alpha-Zr in P63/mmc, at 1.5 GPa / PET-OMAD-S (machine-learned potential) / compression modulus: 92 GPa [lab value: Zr (P63/mmc) at ambient pressure: bulk modulus = 89 GPa]
ordered Ge0.5Si0.5C in R3m, no. 160, (11-20) biaxial strain, ε = -2.4% / DFT-PBEsol / speed of sound (shear waves, polycrystal): 5.766 km s⁻¹ / Debye temperature (elastic): 851.0 K
smithsonite (zinc(II) carbonate) in R-3c, no. 167 / DFT-PBEsol / elastic constant C13: 82.02 GPa / elastic constant C33: 156.0 GPa / elastic constant C44: 43.48 GPa / Poisson's ratio (Hill): 0.315 / polycrystalline longitudinal elastic wave velocity v_l: 6.785 km s⁻¹ / speed of sound (shear waves, polycrystal): 3.524 km s⁻¹
intermetallic YAuSn in P63mc, no. 186 / DFT-PBEsol / average volume per atom: 22.8 Å³ per atom [lab value: volume = 22.87 Å³/atom (diffraction)]
Ga2YN3 (gallium yttrium nitride) in I-4m2, no. 119 / DFT-PBEsol / elastic constant C33: 204.5 GPa / elastic constant C44: 16.57 GPa / Poisson's ratio (Hill): 0.396 / polycrystalline longitudinal elastic wave velocity v_l: 5.950 km s⁻¹ / speed of sound (shear waves, polycrystal): 2.474 km s⁻¹ / Debye temperature (elastic): 351.3 K
zinc-blende boron monophosphide, +2% uniaxial deformation along [111] / DFT-PBEsol / polycrystalline longitudinal elastic wave velocity v_l: 11.21 km s⁻¹ / speed of sound (shear waves, polycrystal): 7.345 km s⁻¹ / Debye temperature (elastic): 1054 K [lab value: unstrained BP (F-43m): Debye temperature = 982 K]
LiYS2 in R-3m / DFT-PBEsol / volumetric mass density: 3.389 g/cm3 / mean NN distance: 2.692 Å / cell parameter a: 3.862 Å / length of lattice vector c: 18.21 Å / ⟨d⟩ from the Li site to its 6 NNs: 2.687 Å [lab value: a = 3.898, c = 18.56 Å]
hafnium oxysulfide (HfOS) in P213, no. 198 / DFT-PBEsol (remark: doubtful) / mean NN distance: 2.224 Å
intermetallic VGa2 in P6/mmm, no. 191 / DFT-PBE / average volume per atom: 14.9 Å³ per atom
Ni3InN in Pm-3m / DFT (LDA) / average volume per atom: 10.8 Å³ per atom
rutile germanium(IV) oxide, biaxially strained by -3.6% in the (001) plane, cell otherwise fixed / DFT-PBEsol / lowest q = 0 optical phonon frequency ν_opt (minus sign if imaginary): 102.5 cm^-1
HfTi3N4 in Cmmm / DFT-PBEsol / computed energy band gap: 0.00 eV